DFT results

Compound	Symmetry	Case	Theory	Remark	Result	experiment
monoclinic ZrO2	P21/c	-	HSE	-	calculated band gap 5.2 eV	band gap 5.5 eV
Sb2SeS2	R-3m	-	r2SCAN+rVV10	-	E_f -0.2 eV per atom	-
PrNi5P2	Immm	-	phonons alone in r2SCAN, at 300 K	-	r2SCAN electron mean free path at 300 K 3.9 nm	-
KLuMg6S8	P-3m1	temperature: 300	Boltzmann equation in PET-MAD, on a structure that the potential relaxed and DFT didn't	-	direction-averaged lattice thermal conductivity at 300 K from the phonon BTE with a machine-learning interatomic potential 9.86 W/m·K; highest principal lattice thermal conductivity at 300 K from the Peierls–Boltzmann equation with a machine-learned force field 13.38 W/m·K; smallest eigenvalue of κ_lat (ML potential, phonon BTE, T = 300 K) 2.80 W/m·K; anisotropy factor κ_lat(max)/κ_lat(min) at T = 300 K from the BTE with MLIP force constants 4.78; isotopically pure mean κ_L at 300 K (MLIP, BTE) 10.23 W/m·K; average fractional linewidth Γ/ω at T = 300 K from the phonon BTE with an ML potential 0.90 %	-
HfSeS2	P2_1/m	-	HSE06+D3	-	V/N 21 Å³ per atom	-
Te7S2	C2	temperature: 300, bands: hse06, carriers: electrons, doping: 19	AMSET without the carriers' screening of phonons (r2SCAN's bands fitted to HSE06's, with spin-orbit coupling)	-	S (AMSET, n_e = 10¹⁹ cm⁻³, T = 300 K) -264 uV/K; (S²σ)_max (n-type, T = 300 K, AMSET) 14.8 μW/(cm K²); (S²σ)_max along the best-performing axis (n-type, T = 300 K, AMSET) 15.6 μW/(cm K²); n-type power factor anisotropy at 300 K (AMSET, best-axis peak over worst-axis value at the same doping) 1.1; ZT at optimal n-type doping (T = 300 K, assumed κ_L) 0.35	-
Ge2Te	Cmcm	-	r2SCAN+rVV10	-	shear modulus G 21 GPa; Young modulus 53 GPa	-
TlNbI6	R3	(10-11) face	r2SCAN+rVV10	-	surface energy γ 0.2 J/m2	-
Cu2HgO2	P41212	-	HSE	-	calculated direct gap E_g^dir 1.37 eV; ρ_calc 8.13 g cm⁻³; decomposition energy (negative if stable) 177 meV atom⁻¹	-
CaTiO3	R3c	-	r²SCAN	-	V/N 11 Å³ per atom	CaTiO3 (Pnma): volume 11.17 Å³/atom (298 K, diffraction)
RbAlTe2	I4/mcm	(301) face	r2SCAN+rVV10	-	surface energy γ 0.4 J/m2	-
FeAl3	P42/mnm	-	HSE	-	calculated direct gap E_g^dir 1.39 eV	-
chalcopyrite ZnSiAs2	I-42d	-	HSE	-	calculated direct gap E_g^dir 1.75 eV; bandgap calculated with spin–orbit coupling (SOC) 1.68 eV	smallest direct gap 2.13 eV (chalcopyrite, 300 K, A transition, pseudodirect material), band gap 1.7 eV
Pt2TiO6	P-31m	(0001) face	r2SCAN+U	may be polar	surface energy γ 2.5 J/m2	-
SiB4Se4	I-4	(110) face	r²SCAN	-	surface energy γ 0.6 J/m2	-
Ta2Fe3AlSb	R3m	-	r²SCAN	-	calculated band gap 0.9 eV	-
Ga2AlP3	P3m1	-	r²SCAN	-	B_0 89 GPa	-
TlPbTa2O5F3	P2_1/c	-	HSE	-	calculated direct gap E_g^dir 4.20 eV	-
MgHf2N3	P63/mmc	-	r²SCAN	-	E_f -1.6 eV per atom	-
NbS3Cl	P2/m	no spin	r2SCAN+rVV10	-	ρ_calc 3.27 g cm⁻³; E_coh per atom 4.44 eV per atom	-
Cu5Ga2Al3O10	R-3m	-	HSE	-	calculated direct gap E_g^dir 3.91 eV; bandgap calculated with spin–orbit coupling (SOC) 2.93 eV	-
MnTiSiO5	P-1	-	a learned potential, harmonic, on a structure that the potential relaxed and DFT didn't	-	lowest Γ-point optical phonon frequency from a machine-learned potential (negative if imaginary) -177 cm⁻¹; highest Γ-point phonon frequency without LO-TO splitting (machine-learning potential) 1011 cm⁻¹; phonon ω_min over cell-doubling q (ML potential, < 0 if imaginary) -167 cm⁻¹; MLIP minimum phonon frequency ω_min (negative if imaginary, otherwise 0) -177 cm⁻¹; maximum phonon frequency (machine-learning potential) 1068 cm⁻¹	-
Mo5Si2As	Fmmm	spin-orbit: if heavy	anisotropic Eliashberg theory in r2SCAN	-	superconducting transition temperature from anisotropic Eliashberg theory in r2SCAN, including any correction for spin-orbit coupling 14.4 K	-
MnGe(BO3)2	R-3	temperature: 300	Boltzmann equation in r2SCAN+U	without scattering by spins	Tr(κ_ph)/3 at 300 K from the phonon Boltzmann equation at the r2SCAN+U level 12.97 W/m·K; smallest principal value of the r2SCAN+U lattice thermal conductivity tensor at 300 K 9.20 W/m·K; κ_lat anisotropy ratio (max/min) at 300 K from BTE calculations using r2SCAN with a Hubbard U correction 1.61	-